Calculated properties

MS2 gives Zn2SSe [P-4m2] (-0.8% biaxial strain in the (001) plane) a computed band gap of 2.01 eV.

As measured, unstrained Lu2Si2O7 (C2/m) has an optical gap of 7.15 eV (10 K, exciton peak in synchrotron VUV luminescence excitation). revPBE+D3 gives β-Lu2Si2O7 (-1.2% uniaxial strain along [100]) a computed band gap of 5.04 eV.

vdW-DF-cx predicts that LaYAl2O6 [P4/mmm] (+1.5% shear strain between [110] and [001]) has a computed band gap of 3.05 eV.

PBE+U predicts that Hf2ZrTiS8 [Pmm2] (at 4.5 GPa) has a computed band gap of 0.52 eV.

WC gives NaLi2 [Fd-3m] (at 2.5 GPa) a computed band gap of 0.00 eV.

r2SCAN gives B3N2P [Imm2] (-0.8% uniaxial strain along [100]) a computed band gap of 0.92 eV.

In the lab, InGaS3 (P61) shows a band gap of 2.73 eV (imaging spectroscopic ellipsometry). HSE06@PBE gives InGaS3 [C2/m] a computed band gap of 1.19 eV.

HSE06@PBE predicts that TeF4 [P212121] (+3% shear strain between [001] and [010]) has a computed band gap of 5.18 eV.

Experiment gives KCl (phase not stated) a band gap of 8.5 eV (77 K). GW (G₀W₀@PBE) predicts that KCl [P63/mmc] has a computed band gap of 7.81 eV.

PBE gives SnSi3 [P-4m2] a computed band gap of 0.24 eV.

As measured, unstrained OsSb2 (Pnnm) has a band gap of 0.2 eV. HSE06@PBE gives OsSb2 [Pnnm] (-2% uniaxial strain along [100]) a computed band gap of 0.76 eV.

In experiments on ZnO (F-43m), the band gap is 3.27 eV (zinc blende). mBJ predicts that zinc-blende ZnO has a computed band gap of 2.50 eV.

vdW-DF gives ordered Sn0.75Ge0.25 [P3m1] a computed band gap of 0.00 eV.

GLLB-SC gives YIn2N3 [C2/c] (-3% biaxial strain in the (001) plane) a computed band gap of 2.11 eV.

Experimentally, GaAlO3 (alloy, R-3c) has a band gap of 6.45 eV (film, XPS energy-loss onset). PBEsol predicts that GaAlO3 [R-3c] has a computed band gap of 2.77 eV.

HSEsol gives PbHg2SSe2 [P-3m1] a computed band gap of 0.00 eV.

LDA+SOC gives Ag3Au3Sn2 [Pm] a computed band gap of 0.00 eV.

PBE predicts that Rb2WTlF6 [Fm-3m] has a computed band gap of 0.00 eV.

Measurements on unstrained BN (hexagonal, P63/mmc) find a band gap of 6.4 eV (approximate). HSE06@PBE predicts that h-BN [P63/mmc] (+1.6% uniaxial strain along [11-20]) has a computed band gap of 4.72 eV.

r2SCAN gives a sheet of Nb2CO2 (+2% biaxial strain in its plane) a computed band gap of 0.00 eV.

HSE06@PBE predicts that Cd2HgZn3Te6 [P3m1] has a computed band gap of 1.17 eV.

GLLB-SC predicts that Cd2SSe [P3m1] has a computed band gap of 1.63 eV.

HSE06@PBE predicts that ordered Sn0.25Si0.25Ge0.5 [I-42d] (-1% biaxial strain in the (001) plane) has a computed band gap of 0.94 eV.

As measured, TiO2 (anatase, I41/amd) has a band gap of 3.2 eV. PBEsol+SOC gives fluorite TiO2 [Fm-3m] a computed band gap of 1.01 eV.